Computed values

Task: estimate the SCAN result for PtRh2Ti3 (P4/mmm).
Answer: calculated band-gap energy 0.00 eV

Q: What does DFT-PBEsol give for LaCo2NiC (P4/mmm)?
A: The mean density of states in a window of roughly ±0.4 eV centred on EF is 0.770 states/eV per atom and the maximum zone-centre vibrational frequency of the computational cell is 600.6 cm^-1.

Task: estimate the MACE-MPA-0+D3(BJ) (machine-learned potential) result for α-rhombohedral boron ((0001) plane strained biaxially by +1.2%).
Answer: energy difference ΔE with respect to the unstrained lattice 3.012 meV atom⁻¹ and average in-plane normal stress (+ tensile, − compressive) 5.726 GPa

Q: What does DFT-PBEsol give for Pb2SeTe (Pmm2) (ε_[010] = +0.8%, uniaxial)?
A: The lowest optical phonon frequency at Γ (imaginary shown as negative) is -37.39 cm^-1.

Q: What does DFT (LDA) give for MgCdVO4 (Cm)?
A: The maximum atom-resolved spin moment is 0.965 μ_B.

Q: What does SevenNet-0 (machine-learned potential) give for BaSWO6 (P3) (remark: doubtful: it relaxed to a cell whose proportions differ from the given one's by over 8%)?
A: The lowest optical phonon frequency at Γ (imaginary shown as negative) is 44.05 cm^-1.

Task: estimate the PBEsol+U result for wolframite-type nickel molybdate (-3% biaxial strain in (001), no Poisson relaxation) (remark: not the ground state).
Answer: net magnetization 0.33 μ_B/atom

Q: What does DFT-HSE06 give for Al5Co (Pmmm)?
A: The calculated band-gap energy is 0.00 eV.

Task: estimate the mBEEF result for InV4C2Sb (P-6m2) (remark: doubtful: it includes the strain energy of another functional's geometry).
Answer: E_f -0.36 eV atom⁻¹

Q: What does r2SCAN+rVV10 give for Co2AsPO8 (P-1)?
A: The mixing enthalpy with respect to C2/m CoAsO4 and C2/m CoPO4 is 5.690 meV atom⁻¹.

Task: estimate the BLYP+D3 result for Cl (Cmce) (at 8 GPa) (remark: without LO-TO splitting).
Answer: maximum zone-center phonon frequency (no LO-TO splitting) 430 cm^-1
In the lab, Cl (Cmce) at ambient pressure shows a highest zone-centre phonon of 540 cm⁻¹ (15 K, Raman spectroscopy).

Task: estimate the DFT-PBEsol result for MnNi3Ga2 (P-3m1).
Answer: volume 11.7 Å³ per atom

Task: estimate the DFT-PBEsol result for ThCaF6 (Fm-3m).
Answer: static dielectric constant ε0 5.3

Task: estimate the DFT-HSE06 result for BaInAlGe2 (P3m1).
Answer: mean density of states in a window of roughly ±0.2 eV centred on EF 0.050 states/eV per atom

Q: What does DFT-HSE06 give for In3Rh2 (P-3m1) (pressurized to 8 GPa) (remark: without LO-TO splitting)?
A: The maximum zone-center phonon frequency (no LO-TO splitting) is 222 cm^-1.

Task: estimate the DFT-r2SCAN result for CaMgTl2Br3Cl3 (P1) (remark: doubtful: the cells may differ in a second way, such as a distortion that only some of them made, so their differences needn't come from the stated change).
Answer: mean electronic dielectric constant ε∞ 3.593

Q: What does DFT-r2SCAN give for SrAg5 (F-43m) (at 2 GPa) (remark: doubtful)?
A: The mean density of states in a window of roughly ±0.2 eV centred on EF is 0.475 states/eV per atom.

Task: estimate the r2SCAN+D3(BJ) result for 4H-ZnS (P63mc).
Answer: calculated minimum vertical band gap 2.813 eV
Experiment gives it a band gap of 3.85 eV (4H).

Q: What does DFT-PBEsol give for Cd2SrK2S4 (C2/m) (constrained to the K2SrZn2S4 lattice) (remark: without LO-TO splitting)?
A: The maximum zone-center phonon frequency (no LO-TO splitting) is 321 cm^-1.

Q: What does DFT-PBEsol give for Pd7Tl (I4/mmm)?
A: The mean density of states in a window of roughly ±0.2 eV centred on EF is 1.370 states/eV per atom, the Hill-averaged shear modulus GH is 46.47 GPa, the Hill-averaged Young's modulus is 128.6 GPa, the C11 is 215.2 GPa, the C12 is 172.2 GPa and the C13 is 166.3 GPa.

Q: What does DFT-PBEsol give for Al4MgSr (P6/mmm)?
A: The mean density of states in a window of roughly ±0.2 eV centred on EF is 0.515 states/eV per atom, the direction-averaged Drude plasma frequency is 6.385 eV, the intraband plasma frequency ωp (E ∥ ab) is 7.088 eV, the intraband plasma frequency ωp (E ∥ c) is 4.673 eV, the orientation-averaged ρλ product is 10.54 10⁻¹⁶ Ω m² and the ρ0λ within the basal plane is 8.883 10⁻¹⁶ Ω m².

Q: What does DFT (LDA) give for CaC2-type barium peroxide (ε_[001] = +1.5%, uniaxial)?
A: The volume is 15.9 Å³ per atom.
As measured, unstrained BaO2 (I4/mmm) has a volume of 16.52 Å³/atom (diffraction).

Task: estimate the DFT-PBEsol result for PbHg2TeSSe (P21).
Answer: lowest optical phonon frequency at Γ (imaginary shown as negative) 15.24 cm^-1

Q: What does rev-vdW-DF2 give for Ag4Zn2InGa (Cmmm)?
A: The mean density of states in a window of roughly ±0.2 eV centred on EF is 0.291 states/eV per atom.

Task: estimate the DFT-PBEsol result for Y2MgO4 (Imma).
Answer: conduction-band effective mass 0.41 m0

Q: What does HISS+SOC give for BeIn2SnAs2P2 (C2) (at 2 GPa) (remark: without LO-TO splitting)?
A: The maximum zone-center phonon frequency (no LO-TO splitting) is 562 cm^-1.

Q: What does HISS+SOC give for AlAg (Cmcm) (constrained to the AgSn lattice) (remark: doubtful: it relaxed to a cell whose proportions differ from the given one's by over 8%)?
A: The mean density of states in a window of roughly ±0.2 eV centred on EF is 0.294 states/eV per atom and the Fermi-surface average of vF is 10.45 10⁵ m/s.

Q: What does HSE06+BSE give for GaBr2I (C2/m)?
A: The binding energy of the first direct exciton is 1.489 eV and the optical gap (lowest bright exciton) is 2.980 eV.

Task: estimate the PET-OMat-S (machine-learned potential) result for InCu4Au (F-43m) (remark: without LO-TO splitting).
Answer: maximum zone-center phonon frequency (no LO-TO splitting) 301 cm^-1

Task: estimate the DFT-r2SCAN result for RbClF2 (C2/m).
Answer: Hill-averaged shear modulus GH 4.07 GPa, Hill-averaged Young's modulus 10.99 GPa, ν (Hill average) 0.350, longitudinal wave velocity of the polycrystalline aggregate 2.542 km/s and polycrystalline transverse sound velocity 1.220 km/s

Task: estimate the DFT-HSE06 result for ScRbGeBr3Cl3 (P1) (remark: doubtful: it includes the strain energy of another functional's geometry).
Answer: mixing enthalpy with respect to P312 RbScGeCl6 and P312 RbScGeBr6 -0.774 meV atom⁻¹

Q: What does DFT-PBEsol give for Ca2Zn3O5 (R3m)?
A: The conduction-band effective mass is 0.25 m0.